Calculated properties

crystal  symmetry  system  theory  remark  result  lab value
ScOs2  P63/mmc, #194  point defect Zr_Sc, doped with 8.33% zirconium  r2SCAN  -  electronic DOS in a window of about ±0.4 eV centered on the Fermi energy 0.855 states/eV per atom  -
Al3V2As3  R32  Mg substituting for Al, 16.7% Mg  r2SCAN  -  electronic DOS in a window of about ±0.4 eV centered on the Fermi energy 0.422 states/eV per atom; electron spin polarization in an energy window around E_F 20.98 %; M_tot per cell 7.495 μ_B; largest on-site spin moment 1.937 μ_B  -
Sc3B5As8  Pm, #6  -  PBE+rVV10L  -  electronic DOS in a window of about ±0.4 eV centered on the Fermi energy 0.273 states/eV per atom  -
Si2CGe  Cm, #8  point defect V_C^× (site 2 of 3), 36 atoms/cell  PBEsol  -  electronic DOS in a window of about ±0.4 eV centered on the Fermi energy 0.175 states/eV per atom  -
SnCSi6  R3m, #160  point defect Sb_C, on 1 of 4 sublattice sites  LAK  -  electronic DOS in a window of about ±0.4 eV centered on the Fermi energy 0.110 states/eV per atom  -
CoNiCuPd  Pmm2, #25  -  PBEsol  -  electronic DOS in a window of about ±0.4 eV centered on the Fermi energy 1.085 states/eV per atom; electron spin polarization in an energy window around E_F -57.84 %; largest on-site spin moment 1.878 μ_B  -
double perovskite Ba2MnMoO6  Fm-3m, #225  -  PBEsol  -  electronic DOS in a window of about ±0.4 eV centered on the Fermi energy 0.339 states/eV per atom; electron spin polarization in an energy window around E_F 5.23 %; largest on-site spin moment 3.628 μ_B  ordered moment = 3.87 μB (for Mn, 1.5 K, neutron powder diffraction)
ScHfCu2  P4/mmm, #123  -  LAK  -  electronic DOS in a window of about ±0.4 eV centered on the Fermi energy 0.816 states/eV per atom  -
Hf2CN  P4/mmm, #123  -  optB88-vdW  -  electronic DOS in a window of about ±0.4 eV centered on the Fermi energy 0.227 states/eV per atom; frequency of the highest optical mode at Γ in the computed cell 568.1 cm⁻¹; mixing enthalpy with respect to Fm-3m HfC and Fm-3m HfN -64.05 meV atom⁻¹  -
Cr3Co3Ir2  P-6m2, #187  -  PBE  doubtful: the average over energy may be far from the value at the Fermi level itself, and can even change the other way  electronic DOS in a window of about ±0.4 eV centered on the Fermi energy 1.119 states/eV per atom  -
C15 HfZn2  -  point defect Zn_Hf^×, 24 atoms/cell  PBEsol  -  electronic DOS in a window of about ±0.4 eV centered on the Fermi energy 0.709 states/eV per atom  -
TiC  R-3m, #166  point defect V_C^×, 32-atom supercell at +3% (111) epitaxial strain  PBEsol  -  electronic DOS in a window of about ±0.4 eV centered on the Fermi energy 0.246 states/eV per atom  -
Sc5Si3  P63/mcm, #193  point defect Ti_Sc (8-fold site), doped with 10% titanium  LDA  doubtful: the average over energy may be far from the value at the Fermi level itself, and can even change the other way  electronic DOS in a window of about ±0.4 eV centered on the Fermi energy 0.806 states/eV per atom  -
Al4Hf2C5  R-3m, #166  point defect In_Al (site 1 of 2), doped with 25% indium  LDA  -  electronic DOS in a window of about ±0.4 eV centered on the Fermi energy 0.133 states/eV per atom  -
Pd3Ni4Ge4Si  Fmm2, #42  point defect Zn_Pd (site 1 of 2), on 1 of 6 sublattice sites  SCAN  -  electronic DOS in a window of about ±0.4 eV centered on the Fermi energy 0.441 states/eV per atom  -
TaNbCN  Pmm2, #25  point defect W_Nb, on 1 of 8 sublattice sites  PBE  -  electronic DOS in a window of about ±0.4 eV centered on the Fermi energy 0.486 states/eV per atom  -